First-principles data

## monoclinic CaGe2O5, under 16 GPa
r2SCAN results
cell volume per atom: 10.4 Å3/atom
expt.: CaGe2O5 (P1) at ambient pressure: volume 11.28 Å³/atom (diffraction)

## triclinic Pb4H6Cl10Si4 [P-1, triclinic]
r2SCAN+D3(BJ) results
electron effective mass: 0.99 m₀

## InTi4NiSe8 [F-43m]
optB88-vdW results
net spin moment: 0.14 μB per atom

## trigonal lead molybdenum fluoride (PbMoF6) [P312, trigonal], ε_[0001] = -3%, uniaxial
PBEsol+SOC results
net spin moment: 0.25 μB per atom

## tetragonal Fe2RhCo2NiGa2 [P-4m2, tetragonal]
PBEsol results
minimum optical phonon frequency ω_min at the Γ point (imaginary modes negative): 91.67 cm⁻¹

## LiRuPb2O6 [R3]
LDA results
net spin moment: 0.00 μB per atom

## Au2CuSn4 [C2/m], at 0.5 GPa
WC results
DOS within ~0.2 eV of E_F: 0.334 states/eV per atom

## orthorhombic Zn3SSeTe [Imm2, orthorhombic], ε_[010] = +3%, uniaxial
vdW-DF results
calculated smallest valence-to-conduction band gap at the same k-point: 1.295 eV

## α-Fe, 120-degree spiral spin configuration
AM05 results
calculated band gap: 0.00 eV
expt.: Fe (Im-3m): band gap 0 eV (a metal, no gap)

## monoclinic Cd8SeS3Te4 [C2, monoclinic]
PET-OMat-S (machine-learned potential) results
cell volume per atom: 31.4 Å3/atom

## orthorhombic lead zinc oxide (PbZn2O3) [Immm, orthorhombic], under 5 GPa
AM05 results
cell volume per atom: 12.1 Å3/atom

## triclinic C20H14F4O4 [P-1, triclinic], under 2 GPa
rVV10 results
minimum optical phonon frequency ω_min at the Γ point (imaginary modes negative): 43.72 cm⁻¹

## orthorhombic intermetallic PtAgCuAl [Pmmm, orthorhombic], +1.5% shear, axes [010] and [100]
rev-vdW-DF2 results
calculated band gap: 0.00 eV

## Ta2Ga3 [P-1]
r2SCAN results
heat of formation: -0.18 eV/atom

## HgO [P63mc]
MS-PBEl results
cell volume per atom: 18.2 Å3/atom
expt.: HgO (Imm2): volume 16.13 Å³/atom (diffraction)

## tetragonal intermetallic PdCu2Ag [P4/mmm, tetragonal]
EAM (force field) results
Hill-averaged shear modulus G_H: 31.44 GPa
Young's modulus E in the Hill approximation: 87.45 GPa
second-order elastic constant C11: 166.4 GPa
second-order elastic constant C12: 109.6 GPa
second-order elastic constant C13: 127.8 GPa
second-order elastic constant C33: 139.1 GPa

## triclinic C18H22N2O4 [P-1, triclinic]
r2SCAN+D3(BJ) results
remark: doubtful: the cell isn't fully relaxed
heat of formation: -0.30 eV/atom

## monoclinic manganese phosphide (Mn4P3) [C2/m, monoclinic]
PET-OMat-S (machine-learned potential) results
cell volume per atom: 12.0 Å3/atom

## CsCl-type RhGa
PBEsol+DMFT results
largest long-lived d-shell local moment in the paramagnetic state: 0.056 μB
largest instantaneous d-shell magnetic moment: 1.171 μB
effective mass enhancement: 1.084

## tetragonal intermetallic Zr2VAg [P4/mmm, tetragonal]
MACE-MPA-0 (machine-learned potential) results
Hill-averaged shear modulus G_H: 19.82 GPa
Young's modulus E in the Hill approximation: 55.36 GPa
second-order elastic constant C11: 116.9 GPa
second-order elastic constant C12: 65.34 GPa
second-order elastic constant C13: 84.93 GPa
second-order elastic constant C33: 100.3 GPa

## Al7Sb5As2 [R3m], +2% biaxial strain in the (0001) plane, other dimensions held
PBEsol results
calculated band gap: 0.38 eV

## C12H18Cd2Cl4N6Te2 [P-1]
MS2 results
remark: doubtful: it includes the strain energy of another functional's geometry
heat of formation: -0.19 eV/atom

## tetragonal In4Ga2Sb3As3 [P-4m2, tetragonal]
r2SCAN results
Hill-averaged shear modulus G_H: 28.00 GPa
Young's modulus E in the Hill approximation: 71.38 GPa
second-order elastic constant C11: 94.17 GPa
second-order elastic constant C12: 23.40 GPa
second-order elastic constant C13: 39.98 GPa
second-order elastic constant C33: 80.33 GPa

## FeTi2Ge2 [P4/mbm]
SevenNet-0 (machine-learned potential) results
second-order elastic constant C44: 63.46 GPa
Poisson's ratio (Hill): 0.383